DFT results

GGA-PBE gives α-copper(I) tetrachloroaluminate a volume of 26.7 Å³/atom. In experiments on CuAlCl4 (Pna21), the volume is 25.06 Å³/atom (293 K, diffraction).

r2SCAN+rVV10 predicts that Sr2FeO3Cl (P4/nmm) has a largest atomic moment of 3.62 μB, a magnetisation of 0.00 T and a lead of parallel spins over the best other order of -255 meV per magnetic atom. When it is measured, the ordered moment is 3.929 μB (for Fe, 4 K, neutron powder diffraction).

r2SCAN+rVV10 gives TiF4 (titanium tetrafluoride) (Pmmn, #59) a magnetic moment of 0.00 μB/atom.

GGA-PBE predicts that 1H-CaAlSi (P-6m2) has a volume of 22.4 Å³/atom.

r2SCAN meta-GGA predicts that the scandium rhodium sulfide ScRhS3 (C2/m, #12) has a formation energy of -1.33 eV/atom.

GGA-PBE predicts that intermetallic Cs3Tl3SnBi2 (Pmn2_1, #31) has a volume of 51.0 Å³/atom.

r2SCAN meta-GGA predicts that CaTi2O4-type magnesium aluminate has a magnetic moment of 0.00 μB/atom.

r2SCAN+U+rVV10 predicts that the thallium molybdenum chloride TlMoCl4 (Cmcm, #63) has a volume of 27.9 Å³/atom.

HSE06 hybrid DFT gives LiBaI3 (Imma) a calculated least direct gap of 4.08 eV.

r2SCAN meta-GGA gives Li2ZrWO6 (R3) a bulk modulus of 120 GPa.

r2SCAN meta-GGA gives the barium zinc oxide Ba2ZnO3 (Cmcm, #63) a volume of 16.8 Å³/atom. When Ba2ZnO3 (C2/c) is measured, the volume is 17.36 Å³/atom (diffraction).

r2SCAN+U predicts that the rubidium chromium hafnium fluoride RbCrHfF7 (Cmc2_1, #36) (remark: the magnetic order is undecided) has a magnetic moment of 0.40 μB/atom.

r2SCAN+D4 predicts that PSCl3 (P6_3mc, #186) has a formation energy of -0.73 eV/atom.

r2SCAN meta-GGA gives Ba2MnZn2As2O2 (I4/mmm, #139) a formation energy of -1.55 eV/atom.

r2SCAN meta-GGA predicts that intermetallic MoAl3 (C2/m, #12) has a calculated band gap of 0.00 eV. In experiments on MoAl3 (phase not stated), the band gap is 0 eV (metallic, no gap).

r2SCAN+U gives the chromium zirconium fluoride CrZrF6 (I4/mmm, #139) a volume of 17.4 Å³/atom.

GGA-PBE gives TaO2 (tantalum dioxide) (I4/mcm, #140) (spin polarisation off) a density of 11.58 g/cm³, a cohesive energy of 6.94 eV/atom and a states at Fermi level of 0.14 per eV per atom. In the lab, TaO2 (tetragonal, P42/mnm) shows a density of 10 g/cm³ (298 K).

r2SCAN meta-GGA predicts that intermetallic Gd2Ag2Cd (P4/mbm, #127) has a formation energy of -0.28 eV/atom.

r2SCAN meta-GGA gives BaTiO3 (BTO) (C222_1, #20) a volume of 13.3 Å³/atom. Experimentally, BaTiO3 (R3m) has a volume of 12.84 Å³/atom (diffraction).

r2SCAN+U predicts that the lithium uranium ruthenium oxide LiURuO6 (P-31c, #163) has a magnetic moment of 0.00 μB/atom.

GGA-PBE predicts that B4O5S (C2, #5) has a density of 0.84 g/cm³, an energy above competing phases of -16 meV/atom and a cohesive energy of 6.43 eV/atom.

HSE06 hybrid DFT gives the lithium lanthanum copper arsenide Li2LaCuAs2 (P3m1, #156) a calculated least direct gap of 1.32 eV.

optB86b-vdW predicts that the thallium terbium fluoride TlTbF6 (Amm2, #38) has a formation energy of -3.06 eV/atom.

r2SCAN meta-GGA gives K2ZnSiTe4 (I-4) a formation energy of -0.72 eV/atom.